Ge1 Se1 V1 (space group P4/nmm) by DFT (r2SCAN) → enthalpy of formation -0.40 eV per atom
Pd3Sn on Pt(111) with an interlayer of Ru (T = 150 °C, strain = −2%) by our DFT code (PBE) → d-band center relative to the Fermi level -2.56 eV, energy change of the most favourable swap with the second atomic layer 0.67 eV, adsorption energy (ΔE_ads) for CO -1.14 eV, metal–adsorbate stretching frequency of CO adsorbed atop 408 cm^-1
20 µm, 7 × 10¹⁵ cm⁻³ doped 4H-B2AsP epilayer by DFT (PBEsol) → energy relative to the constituent binaries 24.9 meV atom⁻¹
Mg-doped (10^16.2 cm⁻³) AlN alloyed with 6% GaN and grown at 950 °C with an anion share of 1 by VASP (PBEsol with hybrid band edges) → acceptor ionisation energy 1.18 eV
rutile (TiO2), (110) face by r2SCAN+rVV10 → semilocal ionisation potential IP = E_vac − E_V 7.56 eV, E_vac − E_CBM (semilocal DFT) 5.34 eV; vs expt.: ionisation energy 8.2 eV ((110) face); TiO2 (rutile, P42/mnm): electron affinity 4 eV (single crystal, derived from Au barrier height, assuming effective mass 9 m0, Au Schottky barrier)
H in Al containing 10000 ppm Sc at 150 °C by PBE with harmonic solubility and trapping → log10(K_S,app [mol/(m³ Pa^½)]) -7.42
Ru1 Si3 Th1 (space group I4mm), (101) face by r2SCAN+rVV10 → E_surf 1.93 J m⁻²
Bi2 Ni1 Rh1 (space group P-3m1) by DFT (r2SCAN) → enthalpy of formation -0.08 eV per atom
As in GaN by VASP (HSE06 on PBE+U geometries) → defect energy level relative to the valence band maximum 0.5868 eV, T_peak (DLTS) 284 K, luminescence photon energy 2.40 eV, radiative capture coefficient for electrons 6.06 10⁻¹³ cm³/s
ballistically displaced Tl in GaAs subjected to −1.7% strain by VASP (LDA) → minimum incident electron energy to displace an atom 712 keV, Frenkel pair energy 5.03 eV, activation barrier for pair recombination 0.364 eV, relaxation volume of the pair -6.14 Å^3
YIr3B2 (space group P6/mmm), (10-10) surface by r2SCAN+rVV10 → E_surf 2.66 J m⁻²
chalcopyrite CuGaSe2 (space group I-42d) by r2SCAN+rVV10 → magnetic moment per atom 0.00 μB per atom
Ca1 N2 Si1 (space group I-42d) by r2SCAN+U ΔSCF, scaled to measurement → first 4f–5d transition energy of divalent europium in absorption 2.21 eV, photon energy of the Eu²⁺ 5d–4f luminescence 2.03 eV
Cs1 Rh2 S2 (space group I4/mmm) by DFT (PBE) → atomic volume 23.2 Å3/atom
Er1 Li1 S2 (space group R-3m) by DFT (r2SCAN) → elongation of the Wulff shape 1, flatness of the Wulff construction 1.65, dominant facet family's share of the equilibrium crystal shape (ECS) area 62 %, weighted surface energy of the Wulff shape 0.51 J m⁻², 5 nm particle formation energy -2.043 eV per atom, sphericity (Wulff construction) 0.83
10 µm thick 3C-C layer with a doping concentration of 2 × 10¹⁵ cm⁻³ by VASP (PBE) → BV 2080 V, E_max at breakdown 2.39 MV/cm, E_th,h 6.28 eV
Al1 Ca1 In1 Te4 (space group P4/nbm), start: r²SCAN by GW (G0W0@r2SCAN) → computed energy gap 1.58 eV
NiAs-type PtSn, (10-10) face by PET-MAD, on a structure that it relaxed and DFT didn't → O adsorption energy from a machine-learned potential (structure relaxed with the same potential) 1.66 eV, adsorption energy E_ads of CO (structure optimized and energy computed with a machine-learning interatomic potential) -0.70 eV, adsorption energy difference E_ads(O) − E_ads(CO) from MLIP relaxations 2.36 eV
CuSbI (space group P-3m1), (0001) surface by r2SCAN+rVV10 → semilocal ionisation potential IP = E_vac − E_V 4.74 eV, E_vac − E_CBM (semilocal DFT) 3.57 eV
GaAs doped to 10^17 cm⁻³ with beryllium, grown at 720 °C in 10^−1 bar of hydrogen with the anion chemical potential a fraction 0.4 of the way from the anion-poor to the anion-rich limit, and subsequently annealed at 550 °C by VASP (PBEsol with hybrid band edges) → base-10 logarithm of the hole concentration per cm³ 16.98, log₁₀ of the charge carried by compensating defects in e per cm³ 12.69, supersaturation (μ − μ_sat) -1.06 eV
CuAl2-type Mo2B, (101) face by r2SCAN+rVV10 → E_surf 3.55 J m⁻²
CuGaS2–CuAlS2 alloy (40% CuAlS2) doped with Zn to 10^17.2 cm⁻³ and grown at 600 °C at anion share 1 and copper share 0.8 by VASP (PBEsol with hybrid band edges) → log₁₀ of the charge carried by compensating defects in e per cm³ 18.27, supersaturation (μ − μ_sat) -0.746 eV
C15 ScIr2, (311) face by DFT (PBE) → E_surf 2.03 J m⁻²
TiN on nitride planes Al·Al·Al·Al·Ga·Al·Al·Ga·Al·Al·Ga·Ga on GaN at −1% strain, In in channel plane 3 by our DFT code (LDA) (remark: planes in order from the GaN) → 2DEG sheet density 12.7 10¹²/cm², average barrier height 1.86 eV, min. buckling of a nitride atomic layer 0.57 angstrom, depth of the 2DEG 5.58 angstrom, energy splitting between quantized subbands 1.04 eV
Br3 Ca1 K1 (space group Cmcm) by HISS → computed electronic band gap at the HISS level 6.25 eV, computed E_g^dir − E_g (HISS) 0.00 eV
ordered Cs0.75K0.25F (space group Pm-3m) by DFT (r2SCAN) → density ρ 4.17 g/cm³, ΔE vs. competing phases 41 meV atom⁻¹, atomisation energy per atom 3.63 eV per atom
TiNbPd8 (space group P-4m2), no spin by DFT (r2SCAN) → enthalpy of formation -0.47 eV per atom
Ba4ScRh5 (space group Cmmm) by DFT (r2SCAN) (remark: the magnetic order is undecided) → largest site-resolved magnetic moment 0.26 μ_B, J_s 0.02 T, absolute DOS spin polarization at E_F 10 %, energetic preference for ferromagnetism over the lowest-lying alternative ordering 0.0 meV per magnetic atom
NaLiF2 (space group R-3m) by DFT (r2SCAN) → density ρ 2.82 g/cm³, ΔE vs. competing phases 42 meV atom⁻¹, atomisation energy per atom 4.12 eV per atom
Ge1 N1 Nb3 (space group Cmcm) by DFT (r2SCAN) → atomic volume 14.5 Å3/atom
Pr1 Pt1 (space group Cmcm) by DFT (r2SCAN) (remark: 4f moments left out) → magnetic moment per atom 0.00 μB per atom
Cl4 Na1 Tb1 (space group P-1) by PET-OMat corrected by r2SCAN+rVV10, by classical dynamics → base-10 logarithm of the sodium tracer diffusivity D* (or its upper bound) at 600 K and 2% vacancies on the Na sublattice, by MD using a DFT-corrected machine-learning potential -6.63 cm²/s, log Na-ion conductivity (or upper bound) at 600 K with 2% Na vacancies -2.09 log₁₀ of S/cm